Calculated properties

Formula	Symmetry	Method	Result	lab value
anticotunnite Na2S	-	HSE06 hybrid DFT	theoretical direct band gap 3.14 eV	-
orthorhombic Hg2 Mg1 S1 Se2	Cmc21	strained cells' stresses (r²SCAN+rVV10)	longitudinal elastic constant supplied to AMSET 74 GPa	-
tetragonal Cu2 Er1 Ga2	I4/mmm	r2SCAN meta-GGA	theoretical density 8.69 g/cm3; formation energy with respect to competing phases 21 meV/atom; DOS at the Fermi level 0.45 per eV per atom	-
orthorhombic Mg1 O3 Te1	Pbca	r2SCAN meta-GGA	theoretical band-gap energy 4.11 eV	-
orthorhombic Be1 Ca1 O5 Pr2	Pna21	r2SCAN meta-GGA	r2SCAN-calculated ε_inf 4.27	-
Pb3SnTe4	P4/mmm	HSE06 hybrid DFT	theoretical direct band gap 0.65 eV; bandgap calculated with spin–orbit coupling (SOC) 0.00 eV	-
rhombohedral B2 Ni1 O6 Sn1	R-3	r²SCAN+U with the gap of HSE06, with independent particles	k (film, λ = 365 nm) 0.00; index of refraction of the film at 365 nm 1.89	-
trigonal B2 K3 Nb3 O12	P31m	r2SCAN meta-GGA	theoretical direct band gap 2.94 eV	-
orthorhombic Cu3 Se2 Ta1 Te2	Cmm2	r2SCAN meta-GGA	elastic shear modulus 24 GPa; Young's modulus E 59 GPa	-
cubic Pr1 Tl3	Pm-3m	r2SCAN meta-GGA	mean atomic volume 28.0 Å^3/atom	volume = 26.83 Å³/atom (diffraction)
tetragonal I1 P1 Zn2	I-42d	HSE06 hybrid DFT	theoretical direct band gap 2.74 eV; theoretical density 4.56 g/cm3; formation energy with respect to competing phases -12 meV/atom	-
Al4Sb3As	P-43m	r²SCAN+rVV10	theoretical band-gap energy 1.14 eV	-
tetragonal Co1 N2 Sr2	I4/mmm	r2SCAN meta-GGA	mean atomic volume 18.6 Å^3/atom	-
hexagonal Cd1 Sn1 Tb1	P63/mmc	r2SCAN meta-GGA	bulk modulus B 63 GPa	-
wurtzite LiBr	P63mc	a calculation of effective masses (r²SCAN on HSE06's structure, without spin-orbit coupling)	VB1–VB2 splitting at the VBM 0.07 eV	-
monoclinic Hf3 Sc1 Si4	Pm	phonons alone in r²SCAN, at 300 K	r2SCAN electron mean free path at 300 K 7.5 nm	-